Calculated properties

When CaPdAg4 in F-43m is calculated with DFT (LDA), the formation energy per atom is -0.19 eV per atom.
We ran r2SCAN+rVV10 on Ni2CuIn4 in I4/mmm and found that its formation energy per atom is -0.08 eV per atom.
We ran DFT (LDA) on Al in R-3m and found that its volume per atom is 22.7 Å3/atom. In the lab, Al (Fm-3m) shows a volume of 16.41 Å³/atom (diffraction).
We ran PET-MAD-S 1.6+D3(BJ) (machine-learned potential) on K3CuAg2C6 in C2/m and found that its formation energy per atom is 0.29 eV per atom.
We ran DFT (r2SCAN) on Na2MgZrS4 in P2/m and found that its electron band mass is 0.59 m0.
We ran rVV10 on Ga2Se2S in Cm (-3% isotropic strain within the (100) plane) and found that its lowest optical phonon frequency at Γ (imaginary shown as negative) is 26.85 cm⁻¹.
We ran PET-MAD-S 1.6 (machine-learned potential) on Zr4ZnAg3In4 in Imm2 and found that its Hill-averaged shear modulus G_H is 44.67 GPa, its VRH Young's modulus is 114.8 GPa, its highest phonon frequency at q = 0 for the cell used in the calculation is 199.2 cm⁻¹, its excess enthalpy over a mechanical mixture of P63/mmc ZrAgIn and P63/mmc ZrZnIn is 6.716 meV per atom, its ν (Hill average) is 0.285 and its aggregate compressional wave velocity V_P is 4.222 km s⁻¹.
When LiAuSn in P63/mmc is calculated with r2SCAN+rVV10, the DOS near E_F (about ±0.2 eV) is 0.232 states/eV per atom.
We ran PET-MAD-S 1.6 (machine-learned potential) on Cu4Sn in I4/m (+1.6% isotropic strain within the (001) plane) (remark: without LO-TO splitting) and found that its highest phonon wavenumber at q = 0 (without LO–TO splitting) is 188 cm⁻¹.
When NbS in P-6m2 (-2% isotropic strain within the (10-10) plane) is calculated with hybrid DFT (HSE06), the DOS near E_F (about ±0.2 eV) is 0.481 states/eV per atom, the ⟨v_F⟩ is 6.981 10⁵ m/s, the strain energy per atom is 13.91 meV per atom and the mean in-plane stress σ_∥ (positive = tensile) is -8.190 GPa.
When Mo2Si in I4/mcm (lattice fixed to that of Ta2Si) is calculated with r2SCAN+SOC, the DOS near E_F (about ±0.2 eV) is 0.820 states/eV per atom.
When YAlO3 in Pnma (+1.2% uniaxial deformation along [100]) is calculated with DFT (r2SCAN), the calculated E_g^dir is 6.275 eV.